Computed values

| formula | symmetry | system | functional | theoretical band gap [eV] | expt. |
|---|---|---|---|---|---|
| monoclinic Na₂Te₂O₅ | C2/c | - | HSE06 | 4.1 | - |
| tetragonal Zn₃P₂S₈ | P-4n2 | - | HSE06 | 3.4 | band gap = 3.12 eV (optical) |
| Li2O | Pnma | - | HSE06 | 7.5 | Li2O (Fm-3m): band gap = 8.0 eV |
| rhombohedral Ba₂BiNbO₆ | R-3 | - | an optimally tuned hybrid with spin-orbit coupling | 3.0 | Ba2BiNbO6 (double perovskite, R-3): band gap = 2.8 eV (film, 300 K, UV-vis-NIR absorption) |
| tetragonal HfMnPt₆ | P4/mmm | - | r²SCAN | 0.0 | - |
| orthorhombic SrBi₂Ta₂O₉ | Cmc2₁ | - | HSE06 | 3.8 | band gap = 3.94 eV (photoconductivity) |
| rhombohedral NaBS₂ | R-3c | - | HSE06 | 3.4 | - |
| rhombohedral Li₆AuSn | R-3m | - | r2SCAN+rVV10 | 0.0 | - |
| orthorhombic Ca₇Sn₃O₂ | Cmmm | - | r²SCAN | 0.0 | - |
| triclinic Ba₁₆Sn₇SiS₃₂ | P1 | - | r2SCAN+rVV10 | 2.5 | - |
| triclinic In₁₇Al₆SbO₃₆ | P1 | start: r²SCAN | GW (G0W0@r2SCAN) | 1.9 | - |
| cubic Au₂S | Pn-3m | - | G0W0 with spin-orbit coupling | 2.9 | - |